Calculated properties

crystal  symmetry  system  functional  result  observed
orthorhombic TiCuNaSe$_3$  Cmcm, No. 63  -  HSE06 hybrid DFT  magnetic moment per atom 0.00 Bohr magnetons per atom  -
hexagonal PtLaSb  P6$_3$mc, No. 186  -  r2SCAN meta-GGA  magnetic moment per atom 0.00 Bohr magnetons per atom  -
D022-GaMn$_3$  -  -  r2SCAN meta-GGA  maximum local moment m$_{max}$ 3.66 Bohr magnetons; μ$_{0M}$ 0.44 T; Fermi-level spin polarization magnitude 73 %; energy gain of the FM state over the most stable alternative spin configuration -149 meV per magnetic atom  ordered moment 2 μB (powder, for Mn, neutron diffraction), saturation magnetisation 0.23 T (D0_22, 298 K)
rhombohedral Si$_9$H  R$\bar{3}$m, No. 166  -  GGA-PBE  magnetic moment per atom 0.00 Bohr magnetons per atom  -
orthorhombic InCuSe$_2$  Pna2$_1$, No. 33  -  r2SCAN meta-GGA  ρ 5.68 g/cm³; energy above the convex hull of competing phases 7 meV per atom; atomisation energy per atom 3.39 eV atom⁻¹  InCuSe2 (I-42d): cohesive energy 3.239 eV per atom (heat of atomization); InCuSe2 (chalcopyrite, I-42d): density 5.77 g/cm³
orthorhombic FeO  Immm, No. 71  double counting: following, kelvin: 600  PBEsol+DMFT at 600 K  magnetic-ion contribution to the states at the poorer edge of that gap 0.0 %  -
orthorhombic FeSc$_3$C$_4$  Immm, No. 71  -  GGA-PBE  ρ 4.45 g/cm³; energy above the convex hull of competing phases -80 meV per atom; atomisation energy per atom 6.54 eV atom⁻¹; DOS at E$_F$ 0.31 per eV per atom  -
(201)-oriented β1-ZnNi surface  -  spin polarisation off  r2SCAN meta-GGA  surface formation energy 1.93 J m⁻²  -
orthorhombic Mn$_2$OCl$_2$  Fddd, No. 70  -  r²SCAN+U  magnetic moment per atom 0.00 Bohr magnetons per atom  -
orthorhombic NbRb$_2$ClF$_6$  Fmm2, No. 42  -  HSE06 hybrid DFT  calculated minimum direct band gap 5.00 eV  -
TiSe  Pnma  -  GGA-PBE  magnetic moment per atom 0.00 Bohr magnetons per atom  -
triclinic MoKCl$_4$  P$\bar{1}$, No. 2  -  r²SCAN+rVV10  maximum local moment m$_{max}$ 1.76 Bohr magnetons; μ$_{0M}$ 0.00 T; energy gain of the FM state over the most stable alternative spin configuration -224.2 meV per magnetic atom  -
monoclinic BiCaO$_2$Br  P2$_1$/m, No. 11  -  r²SCAN+rVV10  ρ 5.79 g/cm³; atomisation energy per atom 4.51 eV atom⁻¹  -
chalcopyrite InLiSe$_2$  I$\bar{4}$2d, No. 122  -  GGA-PBE  magnetic moment per atom 0.00 Bohr magnetons per atom  -
SiB2O5  C2  -  r2SCAN meta-GGA  formation enthalpy -2.69 eV atom⁻¹  -
tetragonal VOF$_2$  P4/nmm, No. 129  -  r²SCAN+U  μ$_{0M}$ 0.00 T; energy gain of the FM state over the most stable alternative spin configuration -26 meV per magnetic atom  -
monoclinic BiMn$_3$Na$_3$P$_2$  C2/m, No. 12  -  r²SCAN+rVV10  ρ 4.46 g/cm³; atomisation energy per atom 3.15 eV atom⁻¹  -
orthorhombic Fe$_4$BaRbP$_4$  Cmmm, No. 65  -  r2SCAN meta-GGA  calculated bandgap 0.00 eV  -
trigonal AcAlTeO$_6$  P312, No. 149  -  HSE06 hybrid DFT  magnetic moment per atom 0.00 Bohr magnetons per atom  -
monoclinic TiHfZn$_2$N$_4$  Pc, No. 7  -  HSE06 hybrid DFT  magnetic moment per atom 0.00 Bohr magnetons per atom  -
tetragonal Cr$_2$KOF$_5$  P4/mmm, No. 123  -  PBE+U  ρ 3.46 g/cm³  -
orthorhombic HgBaSe$_2$  Cmc2$_1$, No. 36  -  r²SCAN+rVV10  ρ 6.51 g/cm³; atomisation energy per atom 3.44 eV atom⁻¹  -
rhombohedral MnO$_2$  R$\bar{3}$m, No. 166  -  GGA-PBE  formation enthalpy -1.64 eV atom⁻¹  MnO2 (pyrolusite, P42/mnm): formation enthalpy -520 kJ/mol (298 K)
orthorhombic CrK$_2$S$_2$  Immm, No. 71  -  HSE06 hybrid DFT  calculated bandgap 2.75 eV  -